Computed values

- tetragonal Ag1 Ba2 F8 La1 in I4/mmm: PET-MAD-S 1.6 (machine-learned potential) formation energy -3.8 eV per atom
- monoclinic Au4 Pb1 Sb4 Sn1 in C2/m: DFT-r2SCAN formation energy 0.0 eV per atom
- cubic CsO4Cl in F-43m: SevenNet-l3i5 (machine-learned potential) formation energy -0.6 eV per atom [expt.: CsO4Cl (Pnma): formation enthalpy = -443.1 kJ/mol, or -0.7654 eV/atom (298.15 K, evaluated thermochemical table)]
- orthorhombic Ag3 Cs2 Na1 Rb2 S4 in Fmm2: PET-OMat-S (machine-learned potential) formation energy -0.7 eV per atom
- tetragonal Li5 P1 Te1 in P4/mmm: DFT-HSE06 (remark: doubtful: it includes the strain energy of another functional's geometry) formation energy -0.9 eV per atom
- tetragonal Ag1 Hf2 Pd3 in P4mm: DFT-PBEsol formation energy -0.7 eV per atom
- tetragonal Cs2 F4 Nb1 in I4/mmm: DFT-r2SCAN formation energy -2.5 eV per atom
- monoclinic Ca1 La1 O6 Sr1 Ta1 in Cm: OFR2 formation energy -3.2 eV per atom
- tetragonal Ge1 Nb1 Ti1 in I4/mmm: DFT-r2SCAN formation energy -0.6 eV per atom
- trigonal Al1 B1 Ga1 P3 in P3m1: MACE-MPA-0 (machine-learned potential) formation energy -0.2 eV per atom
- Ti3Cu in Pm-3n: DFT-HSE06 (remark: doubtful: it includes the strain energy of another functional's geometry) formation energy 0.0 eV per atom
- trigonal Cu1 In1 Mg1 Sn1 in P3m1: PET-MAD-S 1.6 (machine-learned potential) formation energy -0.1 eV per atom
- hexagonal Al3 Hf3 Pt1 Si2 in P-62m: rVV10 formation energy -0.6 eV per atom
- tetragonal Cu4 Ga2 Y1 in I4/mmm: r2SCAN+SOC formation energy -0.3 eV per atom
- cubic Cd3 Ge1 N1 in Pm-3m: r2SCAN+SOC formation energy 0.5 eV per atom
- orthorhombic Hf1 Nb1 Si1 in Ima2: revTPSS formation energy -0.8 eV per atom